{"compound": "In1 Y2", "space_group": "No. 194", "method": "DFT-r2SCAN", "volumetric mass density [g/cc]": 5.70, "energy above the convex hull of competing phases [meV per atom]": -3, "cohesive energy Ec [eV atom⁻¹]": 4.04, "total DOS at the Fermi energy [per eV per atom]": 0.59}
{"compound": "layered perovskite K2SrTa2O7", "method": "DFT-r2SCAN", "K0 [GPa]": 111}
{"compound": "CrUO4", "space_group": "Pbcn", "system": "neutral O vacancy, O-rich", "method": "r2SCAN+U", "formation enthalpy [eV]": 5.1}
{"compound": "In3 Ti7", "space_group": "No. 12", "method": "DFT-r2SCAN", "V/N [Å3/atom]": 19}
{"compound": "K4Na2Si6O15", "space_group": "C2/c", "method": "DFT-r2SCAN", "depth of the in-gap state of the self-trapped hole [eV]": 2.73, "STH binding energy [eV]": 1.209}
{"compound": "Ag5 Ca3", "space_group": "No. 189", "method": "DFT-r2SCAN", "volumetric mass density [g/cc]": 5.73, "energy above the convex hull of competing phases [meV per atom]": 27, "cohesive energy Ec [eV atom⁻¹]": 2.83, "total DOS at the Fermi energy [per eV per atom]": 0.34}
{"compound": "zinc triflate (ZnC2S2O6F6)", "space_group": "No. 148", "method": "a hybrid's calculation of manganese's light (HSE06 ΔSCF on r2SCAN+U's structure, scaled to measurement)", "luminescence energy of divalent manganese [eV]": 2.004}
{"compound": "3R-molybdenum disulfide", "space_group": "No. 160", "method": "r2SCAN+rVV10", "rigidity modulus [GPa]": 39, "Young's modulus E [GPa]": 96, "expt.": "MoS2 (phase not stated): Young's modulus = 270 GPa (ultrathin 2D layer)"}
{"compound": "HoIrSn", "space_group": "P-62m", "method": "DFT-r2SCAN", "formation energy of the most stable exchange antisite pair [eV]": 1.99}
{"compound": "Al1 Ba3 Sb3", "space_group": "No. 64", "method": "DFT-r2SCAN", "volumetric mass density [g/cc]": 4.87, "energy above the convex hull of competing phases [meV per atom]": -38, "cohesive energy Ec [eV atom⁻¹]": 3.62, "expt.": "density = 4.998 g/cm³ (orthorhombic, X-ray density)"}
{"compound": "S1 Se4 Zn5", "space_group": "No. 160", "system": "neutral missing Se atom, Se-rich limit", "method": "DFT-HSE06", "formation enthalpy [eV]": 3.8}
{"compound": "S1 Si2 Th3", "space_group": "No. 71", "method": "DFT-r2SCAN", "computed band gap [eV]": 0.0}
{"compound": "Ca32 N32 Sn1 Ti7", "space_group": "No. 1", "system": "(1-10)-oriented surface", "method": "DFT-r2SCAN", "specific surface energy [J/m²]": 1.1}
{"compound": "Al1 Cu2 In1 S2 Se2", "space_group": "No. 1", "method": "DFT-HSE06", "magnetic moment [Bohr magnetons per atom]": 0.0}
{"compound": "M-type gadolinium tantalate", "space_group": "No. 15", "method": "DFT-HSE06", "computed minimum vertical gap between the valence and conduction bands [eV]": 5.90}
{"compound": "As1 S2", "space_group": "No. 5", "method": "DFT-HSE06", "computed band gap [eV]": 2.2}
{"compound": "Mg2Co3Si", "space_group": "R-3m", "system": "(10-17) surface", "method": "DFT-r2SCAN", "specific surface energy [J/m²]": 1.9}
{"compound": "Mg8Hg8Si16BiAs31", "space_group": "P1", "method": "r2SCANh", "magnetic moment [Bohr magnetons per atom]": 0.0}
{"compound": "As10 Br18 Hg19", "space_group": "No. 2", "method": "r2SCAN+rVV10", "V/N [Å3/atom]": 28, "expt.": "volume = 27.90 Å³/atom (diffraction)"}
{"compound": "TaNbO4", "space_group": "C2/m", "system": "interstitial Cl", "method": "the study of a defect in HSE06 (with r2SCAN's lattice and size correction)", "HSE06 defect acceptor level above the VBM [eV]": 0.41, "HSE06 energy separation between the deepest defect level and the nearest band edge [eV]": 0.41}
{"compound": "N2 Sc1 Y1", "space_group": "No. 166", "method": "DFT-HSE06", "formation energy from the elements [eV atom⁻¹]": -1.9}
{"compound": "Pt2 Te1", "space_group": "No. 194", "system": "Cl interstitial", "method": "DFT-r2SCAN", "ΔV_rel(Cl_i) [Å³]": 29.6, "net spin moment change of the simulation cell after inserting one chlorine atom [Bohr magnetons]": 0.00}
{"compound": "V2W5Mo5", "space_group": "C2/m", "method": "DFT-r2SCAN", "V/N [Å3/atom]": 15}
{"compound": "Ni1 Si1 Zr1", "space_group": "No. 62", "system": "(210)-oriented surface, nonmagnetic calculation", "method": "DFT-r2SCAN", "specific surface energy [J/m²]": 2.1}
{"compound": "F7 K3 Te1", "space_group": "No. 8", "method": "r2SCAN+rVV10", "rigidity modulus [GPa]": 9, "Young's modulus E [GPa]": 24}
{"compound": "Pd2 Sb1", "space_group": "No. 36", "method": "DFT-PBEsol", "volumetric mass density [g/cc]": 10.82, "energy above the convex hull of competing phases [meV per atom]": -5, "total DOS at the Fermi energy [per eV per atom]": 0.23, "expt.": "density = 10.694 g/cm³ (naldrettite, calculated from X-ray cell)"}
{"compound": "Mg1 N6 Ti5", "space_group": "No. 12", "method": "DFT-PBEsol", "V/N [Å3/atom]": 9}
{"compound": "Al3 Au1 Ni4", "space_group": "No. 123", "method": "DFT-r2SCAN", "formation energy from the elements [eV atom⁻¹]": -0.5}
{"compound": "Pb4 S4 Sn1 Te1", "space_group": "No. 160", "method": "HSE06+D3", "formation energy from the elements [eV atom⁻¹]": -0.5}
{"compound": "CrSb2", "space_group": "Pnnm", "method": "DFT-r2SCAN", "V/N [Å3/atom]": 23, "expt.": "volume = 22.59 Å³/atom (diffraction)"}
{"compound": "Ge1 Li1 O5 Sb1", "space_group": "No. 9", "method": "r2SCAN+rVV10", "magnetic moment [Bohr magnetons per atom]": 0.0}
{"compound": "Hf1 Mo12 O48 Sc7", "space_group": "No. 1", "method": "DFT-r2SCAN", "volumetric mass density [g/cc]": 3.22, "energy above the convex hull of competing phases [meV per atom]": 18, "cohesive energy Ec [eV atom⁻¹]": 6.16, "total DOS at the Fermi energy [per eV per atom]": 0.21}